compound	space group	case	method	remark	highest optical phonon frequency at Γ [cm-1]	expt.
NbRu	P4/mmm	at 3 GPa	PET-OMat-S (machine-learned potential)	without LO-TO splitting	157	-
WMoO<sub>4</sub>	Cmmm	+1.5% strain along [010], no Poisson relaxation	GGA-PBE	without LO-TO splitting	693	-
ScTlS<sub>2</sub>	P6<sub>3</sub>/mmc	+2.4% isotropic strain within the (10-10) plane	GGA-PBE	without LO-TO splitting	344	-
InGaAsSb	Pmm2	-	GGA-PBE	without LO-TO splitting	213	-
SnSi<sub>4</sub>C<sub>5</sub>	P3m1	-	GFN1-xTB (tight binding)	without LO-TO splitting	876	-
CrSi<sub>2</sub>	P6<sub>4</sub>22	-	DFT-LDA	without LO-TO splitting	489	highest zone-centre phonon 456 cm⁻¹ (the highest Raman-active mode, at 295 K, by Raman spectroscopy, on a single crystal)
TaW<sub>2</sub>B<sub>6</sub>	P6/mmm	-	MACE-MPA-0 (machine-learned potential)	without LO-TO splitting	805	-
SrMnOS	Pmmm	-	PET-OMat-S (machine-learned potential)	without LO-TO splitting	414	-
CsLiPb<sub>2</sub>Cl<sub>6</sub>	P4/mmm	-	PET-MAD-S 1.6 (machine-learned potential)	without LO-TO splitting	264	-
rhombohedral GeSb<sub>2</sub>Te<sub>4</sub>	-	-	rVV10	without LO-TO splitting	157	GeSb2Te4 (alloy, R-3m): highest zone-centre phonon 172.5 cm⁻¹ (film, Raman scattering at 633 nm)
InAl<sub>3</sub>O<sub>6</sub>	R3	-	MACE-MPA-0 (machine-learned potential)	without LO-TO splitting	692	-
CuAu-I GaAlAs<sub>2</sub>	-	-	r²SCAN	without LO-TO splitting	375	-
NaAuTe	P4/nmm	-	PBE+SOC	without LO-TO splitting	144	-
SnSi<sub>4</sub>Ge<sub>5</sub>	Cm	-	GGA-PBE	without LO-TO splitting	388	-
half-Heusler TiNiSi	-	-	GGA-PBE	without LO-TO splitting	329	-
Sn<sub>2</sub>InN	P6<sub>3</sub>/mmc	-	MACE-MPA-0 (machine-learned potential)	without LO-TO splitting	161	-
Li<sub>2</sub>TaNbO<sub>6</sub>	R3	-	GGA-PBEsol	without LO-TO splitting	895	-
ZnSnO3	R32	-	rigid-ion Morse (force field)	without LO-TO splitting	771	-
LiAlO<sub>2</sub>	R-3m	-	GGA-PBE	without LO-TO splitting	829	-
Sc<sub>2</sub>SeTe<sub>2</sub>	-	two-dimensional crystal	PET-OMat-S (machine-learned potential)	without LO-TO splitting	252	-
MgZn3O4	P3m1	-2% uniaxial strain along [0001]	GGA-PBEsol	without LO-TO splitting	583	-
cubic InAs	F-43m	+4.5% [001]/[110] shear strain	PET-OMat-S (machine-learned potential)	without LO-TO splitting	202	unstrained InAs (F-43m): highest zone-centre phonon 216.3 cm⁻¹ (Raman line scan)
SbY<sub>3</sub>O<sub>6</sub>	R3	-	SevenNet-l3i5+D3(BJ) (machine-learned potential)	without LO-TO splitting	578	-
ordered GaTe0.25Se0.25S0.5	P3m1, trigonal	-1% equibiaxial strain in (0001)	PBE+D3(BJ)	without LO-TO splitting	335	-
NaNbS3	R3c	-	r²SCAN	without LO-TO splitting	463	-
AgIn	P4/mmm	+1.2% isotropic strain within the (001) plane	PET-OMat-S (machine-learned potential)	without LO-TO splitting	113	-
SbTaO4	Cmmm	-	GGA-PBE	without LO-TO splitting	706	-
ScAl<sub>3</sub>O<sub>6</sub>	Cm	-	MACE-MPA-0 (machine-learned potential)	without LO-TO splitting	792	-
SrCdO2	R-3m	fixed SrCaO2 cell	DFT-LDA	without LO-TO splitting	432	-
Ga	Cmce	-1.5% isotropic strain within the (001) plane	PET-OMAD-S (machine-learned potential)	without LO-TO splitting	243	unstrained Ga (Cmce): highest zone-centre phonon 246 cm⁻¹ (Raman scattering)
Ta<sub>2</sub>AsP	P-6m2	uniaxial [11-20] strain of +3%	GGA-PBE	without LO-TO splitting	360	-
Sc<sub>2</sub>GaAlS<sub>6</sub>	Cm	-	SevenNet-l3i5+D3(BJ) (machine-learned potential)	without LO-TO splitting	405	-